First-principles data

Crystal  Symmetry  Case  Theory  Remark  Result  experiment
CsLa2CuSe4  Cmcm  Sb substituting for Se (next to 1 Cu), 1 in 16  r2SCAN meta-GGA  -  calculated width of the largest electronic gap close to E_F 0.666 eV; calculated electronic gap between occupied and empty levels 0.213 eV  -
low-pressure Mg3BN3  -  Au dopant on a B site (AuB), substitution level 1/6  GW (G0W0@r²SCAN)  -  calculated width of the largest electronic gap close to E_F 1.259 eV; calculated electronic gap between occupied and empty levels 1.161 eV  -
Rb2Cu2TiS4  P42/mcm  Zn substituting for Cu, 1 in 8  DFT-LDA  doubtful: the moment doesn't fit the electron count, so bands are partly filled on this k-mesh  calculated width of the largest electronic gap close to E_F 1.541 eV; calculated electronic gap between occupied and empty levels 0.000 eV  undoped Rb2Cu2TiS4 (P42/mcm): band gap 2.19 eV (optical absorption)
delafossite CuScO2  #166  As dopant on an O site (AsO), 7.14% As-doped  LDA+U  -  calculated width of the largest electronic gap close to E_F 1.525 eV; calculated electronic gap between occupied and empty levels 0.000 eV  undoped CuScO2 (3-layer polytype, R-3m): optical gap 3.88 eV (powder, UV-vis absorption spectra)
Ga3Al4P2As5  R3m  Sn substituting for As (site 1 of 5), 1 in 15  HSE06 hybrid DFT  -  calculated width of the largest electronic gap close to E_F 0.927 eV; calculated electronic gap between occupied and empty levels 0.000 eV  -
Cs4SSe  #166  Te dopant on a S site (TeS), substitution level 1/4  WC  -  calculated width of the largest electronic gap close to E_F 1.892 eV; calculated electronic gap between occupied and empty levels 1.892 eV  -
tialite (TiAl2O5)  -  B dopant on an Al site (BAl), substitution level 1/12  B3PW91  -  calculated width of the largest electronic gap close to E_F 4.986 eV; calculated electronic gap between occupied and empty levels 4.986 eV  -
GaIn2ScN4  #8  -  HSE06 hybrid DFT  -  calculated width of the largest electronic gap close to E_F 2.196 eV; calculated electronic gap between occupied and empty levels 2.196 eV  -
Mg3S2Se  Immm  Te substituting for S, 1 in 18  HSE06 hybrid DFT  -  calculated width of the largest electronic gap close to E_F 2.949 eV; calculated electronic gap between occupied and empty levels 2.949 eV  -
LiP  #14  Mg dopant on a Li site (MgLi) (9-fold site), substitution level 1/32  HSE06 hybrid DFT  -  calculated width of the largest electronic gap close to E_F 1.318 eV; calculated electronic gap between occupied and empty levels 0.000 eV  -
HgCd4S2Se3  #1  -  AK13  -  calculated width of the largest electronic gap close to E_F 1.695 eV; calculated electronic gap between occupied and empty levels 1.695 eV  -
stannite SnZnCu2S4  -  -  DFT-LDA  doubtful  calculated width of the largest electronic gap close to E_F 0.250 eV  -